compound  symmetry  case  method  remark  result  observed
ordered InTe0.5Se0.5  -  (110)-oriented film, about 9 Å thick ({100} on the underlying cubic axes), with La for the outermost In  DFT (PBE)  doubtful: the k-mesh, or the interpolation on it, may be too coarse  WF 3.66 eV  -
Be3P2  Ia-3  -  r2SCAN meta-GGA  -  cell length a 10.20 Å  a = 10.15 Å (α)
HfGeO4 (hafnium germanate)  Cmmm, #65  Al_Ge defect, 1 in 4  PET-OMat-S (machine-learned potential)  -  substitution energy -1.78 eV  -
GeSi2O6  C2, #5  Al_Si defect, 25% Al  DFT (PBEsol)  -  total spin magnetic moment of the cell 1 Bohr magnetons; maximum spin magnetic moment on a single atom 0.200 Bohr magnetons  -
ordered Mg0.5Zn0.5O  -  (110)-oriented film, about 8 Å thick ({100} on the underlying cubic axes), with Be for the outermost Zn  DFT (PBEsol)  -  calculated Eg 2.55 eV  -
Ge5Si7  Cm, #8  -  PET-OMat-S (machine-learned potential)  -  arithmetic mean of the Voigt and Reuss shear moduli 53.84 GPa; Young's modulus (Voigt–Reuss–Hill average) 129.7 GPa  -
Sn4P3 (tetratin triphosphide)  R-3m, #166  As_P defect (site 1 of 2), 1 in 12  DFT (PBEsol)  -  cell length a 3.963 Å; cell parameter along the c axis 35.16 Å; ⟨dNN⟩ (dopant site, 6-fold coordination) 2.817 Å; ΔV/V (per-atom volumes) 0.745 %  -
Pt4Bi3Sb5  R3  -  optB88-vdW  -  calculated Eg 0.00 eV  -
ordered Ga0.5Al0.5Sb  P-4m2, #115  Sb_Al× defect, 32-atom cell  DFT (PBEsol)  -  mean radial displacement of the defect's first coordination shell (positive outward) 0.255 Å; greatest distance moved by any host atom 0.274 Å  -
FeTeS (010) surface  Pmn2_1, #31  9.6 Å film  MACE-MPA-0 (machine-learned potential)  -  surface formation energy 0.74 J/m²  -
HgSe  P3221  -  MACE-MPA-0 (machine-learned potential)  -  volume 29.2 Å³/atom  HgSe (F-43m): volume = 28.15 Å³/atom (diffraction)
Ge2SiC  Cm, #8  Ga_Ge defect (next to 3 C and 1 Ge), 25% Ga  DFT (PBE)  -  DOS within ~0.4 eV of EF 0.133 states/eV per atom  -